Simulation summary

Formula & Symmetry & System & Functional & Remark & Result & observed \\
\hline
Nb & Fm-3m & - & DFT-PBEsol & - & volume 18.1 Å³ per atom & Nb (Im-3m): volume = 17.98 Å³/atom (diffraction) \\
La$_5$SeP$_4$ & R-3m & - & PET-MAD-S 1.6 (machine-learned potential) & without LO-TO splitting & top optical phonon 266 cm⁻¹ & - \\
G-phase Al$_{12}$Mn & - & biaxial ε$_∥$ = +1.5%, (001) plane & DFT (LDA) & - & density of states within about 0.4 eV of the Fermi level 0.313 states/eV per atom & - \\
PbAu$_2$Ag & Cmc2$_1$ & biaxial ε$_∥$ = -1.5%, (100) plane & DFT-r2SCAN & doubtful & density of states within about 0.2 eV of the Fermi level 0.368 states/eV per atom & - \\
Au5Zn3 & P4/mmm & at 5 GPa & DFT-HSE06 & - & density of states within about 0.2 eV of the Fermi level 0.185 states/eV per atom & - \\
CS$_2$ & Pbcn & - & rev-vdW-DF2 & - & theoretical band gap 2.65 eV & - \\
B$_4$SbAs$_3$ & P-43m & - & GFN1-xTB (tight binding) & - & Poisson's ratio (Hill average) 0.192; Vickers hardness (empirical estimate) 17.12 GPa; longitudinal speed of sound in a polycrystal 7.135 km/s; transverse speed of sound in a polycrystal 4.403 km/s; elastic Debye temperature 602.4 K & - \\
CoRuSc$_4$ & I422 & P = 4 GPa & DFT-r2SCAN & - & bulk modulus 110 GPa & - \\